Computed values

[MACE-MPA-0 (machine-learned potential)] cubic Fe4InTi [F-43m, No. 216], +1.6% biaxial strain in the (111) plane: mean atomic volume = 13.9 A^3/atom
[DFT (r2SCAN)] LaInHgTe3 [Cmcm]: mean atomic volume = 34.9 A^3/atom
[PET-OMat-S (machine-learned potential)] orthorhombic CoNiO4Zn [Imma, No. 74], at 10 GPa: mean atomic volume = 9.5 A^3/atom
[PET-MAD-S 1.6+D3(BJ) (machine-learned potential)] monoclinic Br2ISc [C2/m, No. 12], +1.2% biaxial strain in the (001) plane: mean atomic volume = 33.8 A^3/atom
[DFT (PBEsol)] cubic FeS4Ti2 [Fd-3m, No. 227] (remark: not the ground state): mean atomic volume = 17.2 A^3/atom
[DFT (PBEsol)] IrPdSi [P4/nmm]: mean atomic volume = 14.0 A^3/atom
[DFT (PBEsol)] orthorhombic CCo2 [Pnnm, No. 58], -0.8% uniaxial strain along [001]: mean atomic volume = 8.9 A^3/atom; vs measured: unstrained CCo2 (Pnnm): volume 9.38 Å³/atom (diffraction)
[DFT (r2SCAN)] monoclinic ordered CsRbCuP0.5As0.5 [Pm, No. 6]: mean atomic volume = 32.1 A^3/atom
[DFT (PBEsol)] rhombohedral Pb3STe4Zn2 [R3m, No. 160], at 6 GPa: mean atomic volume = 24.9 A^3/atom
[PET-OMat-S (machine-learned potential)] Ir2Co5Ni3 [P3m1]: mean atomic volume = 11.9 A^3/atom
[OFR2] tetragonal Al3Ru2 [I4/mmm, No. 139], -0.5% biaxial strain in the (001) plane: mean atomic volume = 13.4 A^3/atom
[DFT (PBEsol)] orthorhombic BeHg3STe3 [Pmm2, No. 25]: mean atomic volume = 28.4 A^3/atom
[SG4] rhombohedral F4HLi5 [R-3m, No. 166], +3% biaxial strain in the (0001) plane: mean atomic volume = 8.5 A^3/atom
[DFT (PBEsol)] monoclinic ordered CdS0.75Te0.125Se0.125 [Pm, No. 6]: mean atomic volume = 26.3 A^3/atom
[rev-vdW-DF2] trigonal ReS4Te2W2 [P3m1, No. 156]: mean atomic volume = 20.3 A^3/atom
[PET-MAD-S 1.6+D3(BJ) (machine-learned potential)] monoclinic C10Cl8 [P21/c, No. 14]: mean atomic volume = 18.3 A^3/atom; vs measured: volume 17.53 Å³/atom (100 K, diffraction)
[DFT (PBEsol)] orthorhombic AlIr6Mg5 [Immm, No. 71]: mean atomic volume = 14.4 A^3/atom
[DFT (PBEsol)] TaWMo4CuIr [Pmm2]: mean atomic volume = 15.1 A^3/atom
[DFT (r2SCAN)] Ru2Co3Si10 [R-3m], at 2.5 GPa: mean atomic volume = 13.2 A^3/atom
[rev-vdW-DF2] monoclinic Cl4Hf [P2/c, No. 13], -2% biaxial strain in the (001) plane: mean atomic volume = 26.2 A^3/atom; vs measured: unstrained Cl4Hf (P2/c): volume 27.35 Å³/atom (diffraction)
[DFT (PBEsol)] rhombohedral AgInPd2Sc4 [R-3m, No. 166], +1% biaxial strain in the (11-20) plane: mean atomic volume = 19.1 A^3/atom
[DFT (r2SCAN)] orthorhombic Cr3N4Nb4W [Amm2, No. 38], -0.5% uniaxial strain along [100]: mean atomic volume = 11.4 A^3/atom
[DFT (r2SCAN)] monoclinic SbSe3Sn2Te [C2, No. 5]: mean atomic volume = 30.0 A^3/atom
[hybrid DFT (HSE06)] Ba2Ag2ZnO2S2 [I4/mmm]: mean atomic volume = 19.0 A^3/atom